IrB2 (space group Pmmn, no. 59), at 20 GPa by r2SCAN → unit-cell parameter a 3.054 Å, cell length b 4.459 Å, lattice parameter c 3.966 Å, density 13.15 g cm⁻³, mean nearest-neighbor separation 1.891 Å, shortest Ir–neighbor distance in the first coordination shell 2.126 Å
Hg5Se4Te (space group P3m1, no. 156), -1% [0001] uniaxial strain by r2SCAN → unit-cell parameter a 4.448 Å, lattice parameter c 35.92 Å, density 7.804 g cm⁻³, mean nearest-neighbor separation 2.693 Å, shortest Te–neighbor distance in the first coordination shell 2.791 Å, longest Te–neighbour distance in the first coordination sphere 2.850 Å
Sr3CaAu6Ag2 (space group F222), at 2 GPa by r2SCAN → unit-cell parameter a 7.471 Å, cell length b 9.468 Å, lattice parameter c 16.30 Å, density 9.796 g cm⁻³, mean nearest-neighbor separation 2.882 Å, shortest Ca–neighbor distance in the first coordination shell 3.224 Å
Zr2S3 (space group C2/m, no. 12), -2.25% [100] uniaxial strain by r2SCAN → unit-cell parameter a 6.147 Å, cell length b 10.94 Å, lattice parameter c 6.392 Å, density 4.560 g cm⁻³, mean nearest-neighbor separation 2.535 Å, shortest Zr–neighbor distance in the first coordination shell 2.530 Å [experiment: unstrained Zr2S3 (phase not stated): density = 4.29 g/cm³]
Nb4Pd4Si3Ge (space group Pm, no. 6), -3.6% [010] uniaxial strain by r2SCAN → unit-cell parameter a 6.595 Å, cell length b 3.626 Å, lattice parameter c 7.618 Å, density 8.698 g cm⁻³, mean nearest-neighbor separation 2.505 Å, shortest Pd–neighbor distance in the first coordination shell 2.385 Å
WAlO4 (space group Cmmm, no. 65), (001) biaxial strain, ε = +1.5% by r2SCAN → unit-cell parameter a 6.428 Å, cell length b 6.735 Å, lattice parameter c 2.802 Å, density 7.525 g cm⁻³, mean nearest-neighbor separation 1.915 Å, shortest W–neighbor distance in the first coordination shell 1.926 Å [experiment: unstrained WAlO4 (C2/m): density = 7.69 g/cm³ (single crystal)]
TiPtS2Se2 (space group P-3m1, no. 164), (11-20) biaxial strain, ε = -1.5% by r2SCAN+rVV10 → unit-cell parameter a 3.538 Å, lattice parameter c 11.15 Å, density 6.324 g cm⁻³, mean nearest-neighbor separation 2.459 Å, shortest Pt–neighbor distance in the first coordination shell 2.476 Å, longest Pt–neighbour distance in the first coordination sphere 2.483 Å
LaFeO3 (space group Imma, no. 74), (001) biaxial strain, ε = -1.6% by r2SCAN → unit-cell parameter a 5.449 Å, cell length b 7.746 Å, lattice parameter c 5.663 Å, density 6.745 g cm⁻³, mean nearest-neighbor separation 2.074 Å, shortest La–neighbor distance in the first coordination shell 2.385 Å [experiment: unstrained LaFeO3 (orthorhombic perovskite, Pbnm, Pnma): density = 6.705 g/cm³ (powder, XRD Rietveld refinement)]
Zr4NiPt3Ge4 (space group Pm), -1.5% uniaxial strain along [010] by r2SCAN → unit-cell parameter a 6.703 Å, cell length b 3.897 Å, lattice parameter c 7.654 Å, density 10.79 g cm⁻³, mean nearest-neighbor separation 2.577 Å, shortest Pt–neighbor distance in the first coordination shell 2.497 Å
Cs4Pb2Cl4IBr3 (space group Amm2, no. 38) by r2SCAN → unit-cell parameter a 8.011 Å, cell length b 8.011 Å, lattice parameter c 18.44 Å, density 4.082 g cm⁻³, mean nearest-neighbor separation 3.133 Å
SnCl2F (space group I4/mmm, no. 139) by HSE06 → unit-cell parameter a 7.438 Å, lattice parameter c 8.661 Å, density 2.892 g cm⁻³, mean nearest-neighbor separation 2.258 Å, shortest Cl–neighbor distance in the first coordination shell 2.421 Å, longest Cl–neighbour distance in the first coordination sphere 2.421 Å
Bi6S2Te7 (space group C2/m, no. 12) by r2SCAN → unit-cell parameter a 21.63 Å, cell length b 4.337 Å, lattice parameter c 14.56 Å, density 7.033 g cm⁻³, mean nearest-neighbor separation 2.968 Å, lattice parameter β (conventional cell) 130.1 deg
Ru3Ni (space group Pmm2, no. 25), (001) biaxial strain, ε = -0.75% by r2SCAN → unit-cell parameter a 2.674 Å, cell length b 4.149 Å, lattice parameter c 4.605 Å, density 11.76 g cm⁻³, mean nearest-neighbor separation 2.569 Å, shortest Ni–neighbor distance in the first coordination shell 2.551 Å
W3MoSe4Te4 (space group Pm, no. 6), (001) biaxial strain, ε = +1.5% by r2SCAN+D3(BJ) → unit-cell parameter a 6.195 Å, cell length b 3.435 Å, lattice parameter c 13.75 Å, density 8.362 g cm⁻³, mean nearest-neighbor separation 2.631 Å, shortest W–neighbor distance in the first coordination shell 2.513 Å
BaZn2Al (space group Cmcm, no. 63) by PBEsol → unit-cell parameter a 4.254 Å, cell length b 12.44 Å, lattice parameter c 7.151 Å, density 5.180 g cm⁻³, mean nearest-neighbor separation 2.774 Å
CdZn5 (space group P-62m, no. 189) by PBEsol → unit-cell parameter a 4.892 Å, lattice parameter c 4.430 Å, density 7.943 g cm⁻³, mean nearest-neighbor separation 2.733 Å
HfZrTiRuN4 (space group P2/m, no. 10) by r2SCAN → unit-cell parameter a 5.202 Å, cell length b 3.210 Å, lattice parameter c 5.510 Å, density 9.157 g cm⁻³, mean nearest-neighbor separation 2.195 Å, lattice parameter β (conventional cell) 110.7 deg
C49 HfGe2, +1.5% [100] uniaxial strain by r2SCAN → unit-cell parameter a 3.838 Å, cell length b 14.95 Å, lattice parameter c 3.728 Å, density 10.05 g cm⁻³, mean nearest-neighbor separation 2.673 Å, shortest Hf–neighbor distance in the first coordination shell 2.764 Å [experiment: HfGe2 (Cmcm): a = 3.815, b = 15.004, c = 3.78 Å (diffraction, on the paper's own axes)]
Mn2Co3Al (space group Cmmm), -0.5% uniaxial strain along [001] by PBEsol → unit-cell parameter a 3.959 Å, cell length b 11.89 Å, lattice parameter c 2.828 Å, density 7.827 g cm⁻³, mean nearest-neighbor separation 2.420 Å, shortest Al–neighbor distance in the first coordination shell 2.433 Å
K4Li2AlGaP4 (space group I222, no. 23), at 2 GPa by HSE06 → unit-cell parameter a 6.032 Å, cell length b 6.026 Å, lattice parameter c 14.42 Å, density 2.476 g cm⁻³, mean nearest-neighbor separation 2.712 Å, shortest Ga–neighbor distance in the first coordination shell 2.420 Å
Na3Mn2BiO6 (space group C2/m), at 5 GPa by HSE06 → unit-cell parameter a 5.698 Å, cell length b 9.227 Å, lattice parameter c 5.740 Å, density 5.721 g cm⁻³, mean nearest-neighbor separation 2.048 Å, shortest Na–neighbor distance in the first coordination shell 2.218 Å
Pd4Ag5 (space group C2/m, no. 12) by r2SCAN → unit-cell parameter a 8.919 Å, cell length b 4.038 Å, lattice parameter c 8.488 Å, density 11.00 g cm⁻³, mean nearest-neighbor separation 2.816 Å, lattice parameter β (conventional cell) 107.7 deg
Na5AgAs2S8 (space group Pm, no. 6), -1.5% [010] uniaxial strain by r2SCAN → unit-cell parameter a 6.855 Å, cell length b 7.975 Å, lattice parameter c 7.475 Å, density 2.557 g cm⁻³, mean nearest-neighbor separation 2.361 Å, shortest Na–neighbor distance in the first coordination shell 2.669 Å
SrYMg4Pt2 (space group Amm2) by r2SCAN → unit-cell parameter a 8.267 Å, cell length b 4.215 Å, lattice parameter c 10.58 Å, density 5.983 g cm⁻³, mean nearest-neighbor separation 2.816 Å